Simulation summary

formula & space group & functional & result & experiment \\
\hline
La$_4$PdAg$_3$ & No. 25 & r2SCAN & magnetization M 0.08 μB/atom & - \\
BiIn$_2$CrO$_6$ & No. 146 & r²SCAN+U & second-order elastic constant C$_{11}$ 273 GPa; second-order elastic constant C$_{12}$ 150 GPa; second-order elastic constant C$_{13}$ 122 GPa; second-order elastic constant C$_{33}$ 199 GPa; second-order elastic constant C$_{44}$ 64.7 GPa; second-order elastic constant C$_{14}$ 4.9 GPa & - \\
Ti$_5$Ga$_{11}$ & No. 99 & r2SCAN & atomic volume 15.4 A^3/atom & - \\
Ni$_3$Cu$_3$Zn$_2$ & No. 47 & r2SCAN & density of electronic states at ε$_F$ 0.39 per eV per atom & - \\
C$_6$H$_{12}$CoN$_8$O$_8$ & No. 2 & r²SCAN+rVV10 & second-order elastic constant C$_{44}$ 10.6 GPa; second-order elastic constant C$_{55}$ 10.0 GPa; second-order elastic constant C$_{66}$ 7.9 GPa; second-order elastic constant C$_{14}$ 4.0 GPa; second-order elastic constant C$_{15}$ 4.5 GPa; second-order elastic constant C$_{16}$ -0.9 GPa & - \\
CoRuF$_5$ & No. 15 & r²SCAN+U & Co–F nearest-neighbor distance 1.96 Å; Ru–F nearest-neighbor distance 1.96 Å & - \\
Mg$_3$Ni$_3$PdO$_8$ & No. 166 & r²SCAN+U & energy above the convex hull 10 meV atom⁻¹; volumetric mass density 5.39 g cm⁻³ & - \\
Cu$_3$O$_4$ & No. 72 & r2SCAN & Cu–O nearest-neighbor distance 1.87 Å & - \\
Ba4PuS6 & R-3c & r²SCAN+rVV10 shifted to the HSE06 gap & refractive index perpendicular to the c axis at 589 nm 2.36; refractive index n$_c$ at 589 nm 2.46 & - \\
Mg$_6$Au$_5$Sn & No. 71 & r2SCAN & Drude plasma frequency 6.70 eV; v$_F$,rms 11.0 ×10⁵ m/s; interconnect figure of merit ρλ 12.5 ×10⁻¹⁶ Ω m²; min. plasma freq. 6.42 eV; max. plasma freq. 7.18 eV; figure of merit ρλ along the optimal transport axis 11.1 ×10⁻¹⁶ Ω m² & - \\
La$_2$AuIn$_2$ & No. 12 & r2SCAN & occupation n_5s per In atom 1.2; centroid of the occupied In 5s PDOS (E$_F$ = 0) -5.41 eV; occupation n_5p per In atom 2.3; centroid of the occupied In 5p PDOS (E$_F$ = 0) -1.67 eV & - \\
CsCuFe2I8 & C2/m & r²SCAN+U+rVV10 & magnetization M 0.00 μB/atom & - \\
Rb$_2$LiGdF$_6$ & No. 225 & r²SCAN shifted to the HSE06 gap & zero-frequency electronic refractive index 1.47; electronic part of the relative permittivity (ε$_{el}$) 2.17; refractive index at 589 nm 1.48; Abbe value 100; threshold energy for direct absorption of 1 per micrometer 9.04 eV; calculated absorption onset relative to the band gap 0.15 eV & - \\
half-Heusler ScNiSb & No. 216 & r2SCAN & second-order elastic constant C$_{11}$ 218 GPa; second-order elastic constant C$_{12}$ 60.4 GPa; second-order elastic constant C$_{44}$ 71.4 GPa & - \\
Gd$_2$ReO$_5$ & No. 85 & HSE06 & calculated minimum direct energy gap 2.05 eV; calculated band-gap energy (incl. SOC) 1.93 eV & - \\
ordered Cd$_{0.8}$Zn$_{0.2}$F$_2$ & No. 166 & r²SCAN shifted to the HSE06 gap & zero-frequency electronic refractive index 1.58; electronic part of the relative permittivity (ε$_{el}$) 2.51; refractive index at 589 nm 1.60; static electronic birefringence 0.003; birefringence value (Δn) at λ = 589 nm 0.003; Abbe value 68 & - \\
TlHgSbCl$_6$ & No. 163 & r²SCAN+rVV10 & atomic volume 30.8 A^3/atom & - \\
Li3AgH4 & Pmn21 & r²SCAN shifted to the HSE06 gap & zero-frequency electronic refractive index 2.02; electronic part of the relative permittivity (ε$_{el}$) 4.10; refractive index at 589 nm 2.12; static electronic birefringence 0.054; birefringence value (Δn) at λ = 589 nm 0.067; Abbe value 15 & - \\
TlInTiF$_6$ & No. 8 & r²SCAN+U & electric field gradient V$_{zz}$ at Tl -3.10 ×10²¹ V/m²; (V$_{xx}$ − V$_{yy}$)/V$_{zz}$ at the Tl site 0.15; electric field gradient V$_{zz}$ at In -6.83 ×10²¹ V/m²; (V$_{xx}$ − V$_{yy}$)/V$_{zz}$ at the In site 0.11; abs(C$_Q$) for In 127 MHz; highest nuclear quadrupole resonance frequency of indium 21.2 MHz & - \\
KFe(NO$_3$)(PO$_4$) & No. 2 & r²SCAN+U & energy above the convex hull 0.0 meV atom⁻¹; volumetric mass density 2.83 g cm⁻³ & - \\
MgZr3Ti & C2/m & r2SCAN & small-sphere absorption in water over the 400–700 nm range 13 μm²/μm³; small-sphere absorption in water over the 700–1350 nm range 3.8 μm²/μm³ & - \\
Tl3HgZn2F9 & P-3m1 & r²SCAN shifted to the HSE06 gap & threshold energy for direct absorption of 1 per micrometer 4.47 eV; calculated absorption onset relative to the band gap 0.07 eV; threshold energy for direct absorption of 10 per micrometer 4.76 eV; optical absorption coefficient for vertical transitions at a wavelength of 589 nm 0.00 per μm; η$_{max}$ of an ideal 0.5 μm thick solar cell (direct transitions only) 0.0 % & - \\
AcCrOSe$_2$ & No. 12 & HSE06 & calculated minimum direct energy gap 0.94 eV & - \\
W$_2$B & No. 140 & r2SCAN & W 5d contribution to N(E$_F$) in states per eV per W atom 0.72; B 2p contribution to N(E$_F$) in states per eV per B atom 0.083 & - \\
Ag$_2$CuSiSe$_4$ & No. 82 & r2SCAN & lightness in the CIE L*a*b* color space 48; colour parameter a* -3; CIE b* -12; C* value in CIELAB color space 12 & - \\
CsLiOs2O8 & C2/m & r2SCAN & Bader partial charge averaged over Cs sites 0.93 e; Bader partial charge averaged over Li sites 0.92 e; Bader partial charge averaged over Os sites 2.59 e; Bader partial charge averaged over O sites -0.88 e & - \\
TiSnSb & No. 70 & r2SCAN & atomic volume 21.8 A^3/atom & volume 21.56 Å³/atom (diffraction) \\
CrCoAs & No. 62 & r2SCAN & Drude plasma frequency 1.81 eV; v$_F$,rms 2.23 ×10⁵ m/s; interconnect figure of merit ρλ 35.5 ×10⁻¹⁶ Ω m²; min. plasma freq. 1.64 eV; max. plasma freq. 2.07 eV; figure of merit ρλ along the optimal transport axis 26.2 ×10⁻¹⁶ Ω m² & - \\
AgRhF$_6$ & No. 2 & r²SCAN shifted to the HSE06 gap & n at 589 nm along the indicatrix axis 21° from the crystallographic c axis 1.61; n (λ = 589 nm, E at 21° to a) 3.30; refractive index n for 589 nm light polarised nearly perpendicular to (010) 2.22 & - \\
C$_{12}$H$_6$N$_2$O$_2$S$_2$ & No. 14 & r²SCAN+rVV10 & energy above the convex hull 249 meV atom⁻¹; cohesive energy per atom 5.42 eV per atom; volumetric mass density 1.71 g cm⁻³ & - \\
Ca$_4$Nb$_2$O$_9$ & No. 1 & r2SCAN & energy offset between the first and second valence bands 0.05 eV & - \\
Ca2Au2Al & C2/m & r2SCAN & imaginary part of the interband dielectric function at 3 eV 5.7; imaginary part of the interband dielectric function at 5 eV 5.0 & - \\